DFT results

compound; space group; system; theory; cell volume per atom [Å³/atom]; experiment
cubic antiperovskite Ca3AuN; -; -; HSE06; 22.6; volume 22.42 Å³/atom (diffraction)
B2 PdCu; Pm-3m; -0.5% biaxial strain in the (111) plane; r2SCAN; 13.1; unstrained PdCu (Pm-3m): volume 13.34 Å³/atom (diffraction)